Computed values

rev-vdW-DF2 predicts that the C_{N} defect (site 1 of 2) in hexagonal boron nitride (space group No. 187) (1 in 18) has a total spin moment per cell of 0.999 μB and a largest on-site spin moment of 0.270 μB. LDA gives the (100) facet of monoclinic Sc5AlN6 (space group No. 12) (20.1 Å film) (remark: doubtful: the gap is so narrow that the bands may be crossed or inverted) a theoretical bandgap energy of 0.0 eV. PBEsol gives the Ga_{Sc}^{×} defect in rhombohedral ScInGa2O6 (space group No. 146) (40-atom cell) a theoretical width of the largest electronic gap close to EF of 2.504 eV and a theoretical E_LUMO − E_HOMO of 2.504 eV. LDA predicts that the V_{Mo}^{×} defect (next to 2 S, 1 Se and 3 Te) in a sheet of Mo4SeS3Te4 (36-atom cell) (remark: doubtful: the moment doesn't fit the electron count, so bands are partly filled on this k-mesh) has a total spin moment per cell of 1.013 μB and a largest on-site spin moment of 0.189 μB. HSE06@PBE predicts that the (010) facet of monoclinic AlAsN2O (space group No. 9) (5.8 Å film) has a theoretical smallest direct gap of 3.232 eV. r2SCAN gives the (001) facet of orthorhombic bismuth(III) phosphate (space group No. 63) (3.6 Å film) an E_surf of 0.4 J m⁻². rVV10 predicts that an ultrathin sheet of tetragonal LiSbO2 (space group No. 99) (1 layer) has a hole effective mass (harmonic mean over directions) of 0.725 m_0. PBEsol predicts that the (10-10) facet of rhombohedral TiTaC2 (space group No. 166) (4.5 Å film) has a work function of 4.4 eV. PBE predicts that the H_{i}^{×} defect in cubic molybdenum (space group No. 229) (32-atom cell) has a maximum displacement of a host atom from its unrelaxed position of 0.076 angstrom. PBEsol gives a (100) thin film of MgPb (about 11 Å thick (on the ordered crystal's own axes), with Zn for the outermost Mg) a mean nearest-neighbour distance of 3.055 angstrom, a thickness excluding van der Waals radii of 8.150 angstrom and a nearest-neighbour separation between a substitutional atom and the host film of 2.961 angstrom. PBEsol predicts that the (100) facet of orthorhombic CoNi2Si6 (space group No. 71) (5.7 Å film) has a mean nearest-neighbour distance of 2.299 angstrom, a distance between the top and bottom atomic planes of the slab of 3.861 angstrom and a minimum distance between any two atoms of 2.270 angstrom. PBEsol predicts that the (11-20) facet of rhombohedral TiHfCN (space group No. 160) (6.3 Å film) has an electronic density of states near the Fermi level (within about 0.2 eV) of 0.414 states/eV per atom. LDA gives the H_{i}^{×} defect in fcc copper (27-atom cell, from the pure elements) (remark: doubtful: it includes the strain energy of another functional's geometry) an E_form of 0.0 eV. r2SCAN predicts that trigonal NbSiC2 (space group No. 156) has an electronic density of states near the Fermi level (within about 0.4 eV) of 0.203 states/eV per atom. PBE+D3(BJ) predicts that Bi4O4Br3Cl (space group I4mm) has a static dielectric constant ε0 of 41. PBEsol predicts that tetragonal Ru2Co3Si5 (space group No. 123) has a length of lattice vector a of 2.865 angstrom and a unit cell dimension c of 13.65 angstrom. PET-OMat-S (machine-learned potential) gives the (110) surface of Sc2InN3 (space group I4/mmm) (4.6 Å film) an E_surf of 0.9 J m⁻². PBEsol predicts that orthorhombic Li3Mg3Ag2 (space group No. 38) has a length of lattice vector a of 4.803 angstrom, a unit-cell edge length b of 5.845 angstrom and a unit cell dimension c of 10.27 angstrom. r2SCAN predicts that the (100) surface of KLaTiO4 (space group P4/nmm) (5.7 Å film) has a theoretical smallest direct gap of 2.981 eV. In experiments on bulk KLaTiO4 (P4/nmm), the band gap is 4.09 eV (powder). HSEsol gives the V_{S}^{×} defect in tetragonal MgHgS2 (space group No. 115) (32-atom cell) a theoretical width of the largest electronic gap close to EF of 2.403 eV and a theoretical E_LUMO − E_HOMO of 2.403 eV. LDA predicts that α-Zr (space group P63/mmc) has an electronic density of states near the Fermi level (within about 0.2 eV) of 1.034 states/eV per atom and an average vF of 3.005 10⁵ m/s. PBE0@PBE gives the (110) facet of 3C-gallium(III) phosphide (5.8 Å film) an electron affinity χ of 4.4 eV. Measurements on it find an electron affinity of 3.45 eV (single crystal, (110) face, cleaved surface, approximate preliminary value, photoemission). PBEsol gives a sheet of TaNbS2Se2 an electronic density of states near the Fermi level (within about 0.4 eV) of 0.498 states/eV per atom. HSE06 gives tetragonal Zn4SnSiO8 (space group No. 82) a theoretical width of the largest electronic gap close to EF of 3.635 eV and a theoretical E_LUMO − E_HOMO of 3.635 eV. PBE predicts that tetragonal Ba2ScTaO6 (space group No. 123) has a theoretical width of the largest electronic gap close to EF of 1.049 eV and a theoretical E_LUMO − E_HOMO of 1.049 eV. When Ba2ScTaO6 (Fm-3m) is measured, the band gap is 4.66 eV (powder, diffuse reflectance). PBE gives V substituting for Ti in TiSi2TaC4 (space group P3m1) (1 in 4) a substitution energy E_sub of 0.7 eV. PBE predicts that the (100) facet of orthorhombic PtPdSi2 (space group No. 31) (3.6 Å film) has a work function of 4.9 eV. r2SCAN gives hexagonal lanthanum(III) oxide (space group No. 164) a cell volume per atom of 16 Å³/atom. In experiments on La2O3 (Ia-3), the volume is 18.62 Å³/atom (diffraction). r2SCAN gives the As_{Se} defect in a sheet of gallium(II) selenide (1 in 18) a length of lattice vector a of 3.786 angstrom, a thickness excluding van der Waals radii of 4.758 angstrom, a mean dopant-site bond length (CN = 3) of 2.404 angstrom and a ΔA_atom/A_atom of 0.872 %. PBE predicts that γ-titanium aluminide (space group No. 123) has a theoretical bandgap energy of 0.0 eV. Experimentally, TiAl (phase not stated) has a band gap of 0 eV (metallic, no gap). PBEsol gives the O_{F} defect in tetragonal sodium octafluoroprotactinate(V) (space group No. 139) (12.5% O) a length of lattice vector a of 5.453 angstrom, a unit cell dimension c of 11.11 angstrom, a mean dopant-site bond length (CN = 7) of 2.448 angstrom and a volume change per atom of 2.156 %. PET-OMat-S (machine-learned potential) gives monoclinic Pb6SSe2Te3 (space group No. 12) an E_form of -0.5 eV atom⁻¹.